DFT results

HfTe2 [C2/m] by PBE+D3(BJ) → volume per atom 28.6 Å³/atom
Al₃Ni₂ [R3̄m, #166] by EAM (force field) → volume per atom 12.9 Å³/atom
1T-RhTe₂ [P3̄m1, #164] by r2SCAN → volume per atom 24.7 Å³/atom [experiment: RhTe2 (Pa-3): volume = 22.27 Å³/atom (diffraction)]
Al₂AsN [P3m1, #156] by PBE → volume per atom 16.3 Å³/atom
NaLiNb2O6 [R3] by PBE → volume per atom 11.8 Å³/atom
MgPb₃ [P6̄m2, #187] by PBE → volume per atom 29.7 Å³/atom
Br₆MgSn₂ [P3̄1m, #162] by PBEsol → volume per atom 30.7 Å³/atom
Ti2SiGe3 [P2/c] by PET-OMat-S (machine-learned potential) → volume per atom 15.7 Å³/atom
Ge₂MgTe₆Zn [Pm, #6] by PET-OMAD-S (machine-learned potential) → volume per atom 28.1 Å³/atom
Na₄O₈SSe [F222, #22] by MACE-MPA-0 (machine-learned potential) → volume per atom 14.0 Å³/atom
ordered AlAs₀.₅Sb₀.₅ [P3m1, #156] by PET-OMAD-S (machine-learned potential) → volume per atom 25.9 Å³/atom
Br₂HfN₂Ti [Pmm2, #25] by PBE+D3(BJ) → volume per atom 19.6 Å³/atom